Simulation summary

crystal	symmetry	system	theory	remark	result	expt.
Hf₇Mo(P₂O₇)₈	P1	-	DFT (r2SCAN)	-	calculated density 3.90 g cm⁻³; decomposition energy (negative if stable) 0 meV/atom; E_coh per atom 6.10 eV/atom	-
Gd₆WO₁₂	R3̄	-	r2SCAN+rVV10	-	formation energy from the elements -3.57 eV/atom	Gd6WO12 (phase not stated): formation enthalpy = -6410.3 kJ/mol (298 K)
HoMnO3	Pnma	(100) surface	band alignment (HSE06, as a correction to r2SCAN+rVV10)	4f levels left out	HSE06 limiting injection barrier from Si 0.16 eV; energy barrier for hole transfer from silicon at the most stable face with the HSE06 hybrid functional 0.16 eV; electron barrier height Φ_e from Si at the most stable surface calculated with HSE06 1.33 eV	-
SiSe₂	P2₁/c	-	r2SCAN+D4	-	formation energy from the elements -0.51 eV/atom	SiSe2 (Ibam): formation enthalpy = -180 kJ/mol (298 K, thermochemical tables)
MgZn4Te5	P3m1	(11-20) surface	the study of adsorption in HSE06+D4 (starting from r2SCAN+rVV10's structures)	-	ΔE_ads of O (HSE06-D4) 0.94 eV; ΔE_ads of S (HSE06-D4) 0.27 eV; HSE06+D4 adsorption energy difference (O minus S) 0.669 eV	-
Au2WO4	P-1	-	the study of doping limits (r2SCAN+rVV10, against HSE06's band edges)	-	n-type pinning energy below the CBM 1.69 eV; p-type Fermi level limit above E_v -1.49 eV; min(n-type doping limit below CBM, p-type doping limit above VBM) -1.49 eV	-
Ca2MgMoO6	P21/c	-	DFT (r2SCAN)	-	formation energy from the elements -2.89 eV/atom	-
CdAlSbTe	Pmn2₁	-	hybrid DFT (HSE06)	-	calculated E_g (direct) 1.75 eV; calculated band gap with SOC 1.53 eV; calculated density 5.04 g cm⁻³; decomposition energy (negative if stable) 11 meV/atom	-
CuHg₂AlTe₄	I4̄2m	-	the study of doping limits (r2SCAN+rVV10, against HSE06's band edges)	-	p-type Fermi level limit above E_v 0.10 eV; n-type pinning energy below the CBM 0.361 eV	-
Ba₇SrSn₁₂O₃₂	Cm	-	r2SCANh	-	total magnetic moment per atom 0.00 μB per atom	-
Sb2TeSe2	R3m	-	r2SCAN+rVV10	-	total magnetic moment per atom 0.00 μB per atom	-
TaPt₆Zn	P4/mmm	-	DFT (r2SCAN)	-	modulus of rigidity 97 GPa; elastic modulus 258 GPa	-
spinel LiTi2O4	Fd-3m	-	DFT (r2SCAN)	-	B_0 140 GPa	-
Al₇C₃N₃	P6₃mc	-	DFT (PBEsol)	-	atomic volume 11.1 Å3/atom	volume = 10.99 Å³/atom (diffraction)
BiMg₂O₂(PO₄)	Cmcm	-	hybrid DFT (HSE06)	-	calculated E_g (direct) 5.08 eV	-
FeTi₂O₂(PO₄)₂	P2₁/c	ion: H, by: interstitial, directions: 3	r2SCAN+U (on a learned potential's structures, which DFT didn't relax again where its forces were small, with any size correction from that potential's own relaxations)	-	3D migration barrier of interstitial H 1.302 eV	-
Ba8ZrNb19O36	P4/mmm	(001) surface	DFT (r2SCAN)	-	surface formation energy 1.11 J m-2	-
stannite-type Cu₂FeGeSe₄(0 0 1)	-	-	DFT (r2SCAN)	may be polar	surface formation energy 0.78 J m-2	-
YInS₃	Pnma	-	DFT (r2SCAN)	-	formation energy from the elements -1.54 eV/atom	-
BaAl₂Te₂Se₂(0 1 1)	Cccm	-	the study of adsorption in HSE06+D4 (starting from r2SCAN+rVV10's structures)	-	ΔE_ads of O (HSE06-D4) 0.64 eV; ΔE_ads of S (HSE06-D4) -0.33 eV; HSE06+D4 adsorption energy difference (O minus S) 0.97 eV	-
NaAg₁₅Ga₁₆Se₂₄S₈	P1	-	hybrid DFT (HSE06)	-	formation energy from the elements -0.62 eV/atom	-
TcFeSi(112̄0)	P3m1	-	RPBE	-	RPBE ΔE_ads(*O) -0.49 eV; RPBE ΔE_ads(*C) 1.91 eV; RPBE adsorption energy difference E_ads(C) − E_ads(O) 2.402 eV	-
Ni7Si3	C2/m	(510) surface	the study of adsorption in BEEF-vdW (on RPBE's structures)	-	Bayesian error estimate σ for the adsorption energy of sulfur (BEEF-vdW) 0.19 eV	-
Sr3GaGe3	Imm2	-	r2SCAN+rVV10	-	B_0 47 GPa	-
Na₂TiP₂	Ibam	-	optB86b-vdW	-	total magnetic moment per atom 0.00 μB per atom	-
Bi₂CdTiO₆	R3	-	hybrid DFT (HSE06)	-	atomic volume 14.0 Å3/atom	-
BiTeS	P2₁/c	-	r2SCAN+rVV10	-	calculated bandgap 0.00 eV	-
Th3P4-type Zr₃N₄	-	interstitial Be atom (Beᵢ)	the study of a defect (r2SCAN, against HSE06's band edges)	-	defect formation energy at mid-gap under the most favorable growth conditions 2.99 eV; interstitial formation energy at mid-gap (elemental reference) 0.95 eV	-
2H-TaSe2	P63/mmc	-	vdW-DF3-opt2	-	atomic volume 22.1 Å3/atom	volume = 21.58 Å³/atom (diffraction)
Ag₈Al₇SnTe₁₆	I4̄	-	HSEsol	-	total magnetic moment per atom 0.00 μB per atom	-
Y₅TeSe₄	C2/m	-	DFT (r2SCAN)	-	calculated density 5.91 g cm⁻³; decomposition energy (negative if stable) 34 meV/atom; E_coh per atom 5.20 eV/atom; total DOS at the Fermi energy 0.49 per eV per atom	-
MoPt₃Si₄(1 1 8)	Pnma	-	DFT (r2SCAN)	-	surface formation energy 1.87 J m-2	-